| Crystal | Symmetry | System | Method | Remark | Result | measured |
|---|---|---|---|---|---|---|
| rhombohedral GaInSSe | #160 | - | LDA | - | average electron effective mass 0.11 m_0 | - |
| PbSi2Ge3 | Cm | Al substituting for Si (site 2 of 4), 25% Al | PBE | - | density of states within about 0.4 eV of the Fermi energy 0.196 states/eV per atom | - |
| zinc-blende OZn | - | (110)-oriented surface, 6.5 Å thick film | PBE | - | avg. NN distance rNN 1.923 Å; slab thickness d between the centres of the outermost atoms 4.906 Å; minimum nearest-neighbour distance 1.874 Å | - |
| monoclinic LuO7ScSi2 | #5 | - | PBEsol | - | ρ 4.888 g/cm³; avg. NN distance rNN 1.728 Å; a-axis length 6.625 Å; unit-cell edge length b 8.645 Å; length of lattice vector c 4.707 Å; interaxial angle β in the conventional cell 102.0 deg | - |
| cubic Fe | #225 | (110)-oriented surface, 9.6 Å thick film | WC | doubtful | computed VBM–CBM gap 0.00 eV | bulk Fe (Im-3m): band gap 0 eV (a metal, no gap) |
| chalcopyrite In0.5Ga0.5P | #122 | - | HSE06@PBE | - | computed VBM–CBM gap 1.98 eV | In0.5Ga0.5P (alloy, F-43m): band gap 1.9 eV (298 K, direct, random alloy (disordered Ga/In)) |
| trigonal Al3AsSb2 | #156 | - | PBEsol | - | formation enthalpy -0.18 eV/atom | - |
| monoclinic In3N8Sc4Y | #6 | - | SevenNet-l3i5 (machine-learned potential) | - | formation enthalpy -1.06 eV/atom | - |
| orthorhombic CaI2 | #58 | (001)-oriented surface, 13.7 Å thick film | MS2 | - | electron affinity 2.14 eV | - |
| Zn2TeSe | P-4m2 | neutral Te vacancy, 32-atom cell, from the pure elements | PET-OMat-S+D3(BJ) (machine-learned potential) | - | defect formation enthalpy ΔHf 2.88 eV | - |
| Sn2SSe | P21/m | - | PET-OMAD-S (machine-learned potential) | doubtful: it includes the strain energy of another functional's geometry | formation enthalpy -0.46 eV/atom | - |
| tetragonal NbP | #109 | (110)-oriented surface, 7.1 Å thick film | r2SCAN | - | workfunction 3.91 eV | - |
| trigonal MgO6Zn5 | #156 | N_O defect (site 3 of 6), 16.7% N doping | PBE | - | total spin magnetic moment of the cell 0.951 Bohr magnetons; largest on-site spin moment 0.646 Bohr magnetons | - |
| Li2SiO3 | Cmc21 | - | r2SCAN | doubtful: it includes the strain energy of another functional's geometry | formation enthalpy -2.76 eV/atom | formation enthalpy -1653 kJ/mol (orthorhombic) |
| orthorhombic CrO3 | #40 | v_O[0] defect (site 1 of 3), 32-atom supercell, O-rich conditions | LDA | doubtful: it includes the strain energy of another functional's geometry | defect formation enthalpy ΔHf 1.62 eV | - |
| monoclinic N6Sc5Y | #12 | - | PET-OMAD-S (machine-learned potential) | - | formation enthalpy -2.03 eV/atom | - |
| tetragonal ordered Mg0.5Zn0.5O | #123 | (110)-oriented surface, 10.6 Å thick film | LDA | - | electron affinity 3.60 eV | - |
| rhombohedral NiRu | #166 | (11-20)-oriented surface, 6.5 Å thick film | CHGNet 0.3.0 (machine-learned potential) | - | surface energy 1.88 J m-2 | - |
| rhombohedral Au9Cd3Pb2Sn | #146 | - | PBEsol | - | ρ 13.79 g/cm³; avg. NN distance rNN 2.782 Å; a-axis length 7.976 Å; length of lattice vector c 17.34 Å; average bond length from Pb to its 11 closest atoms 3.131 Å; average bond length from Sn to its 11 closest atoms 3.094 Å | - |
| tetragonal Al4N5Y | #87 | - | PBEsol | - | hole effective mass (harmonic mean over directions) 0.463 m_0 | - |
| Hg4ZnSe5 | R3m | (11-20) surface, 8.7 Å film | PET-OMAD-S (machine-learned potential) | - | surface energy 0.18 J m-2 | - |
| hexagonal Gd2O3 | #164 | (0001)-oriented surface, 17.5 Å thick film | HSE06+D3(BJ) | - | electron affinity 1.68 eV | Gd2O3 (Ia-3): electron affinity 2.5 eV |
| cubic Ag | #225 | - | r2SCAN | - | a-axis length 4.106 Å | a = 4.09 Å (fcc, in calcined multiphase oxide composite powder, XRD Rietveld refinement) |
| monoclinic Ge2Si2TiZr | #3 | Hf_Ti defect (10-fold site), 25% Hf doping | r2SCAN | - | density of states within about 0.4 eV of the Fermi energy 0.320 states/eV per atom | - |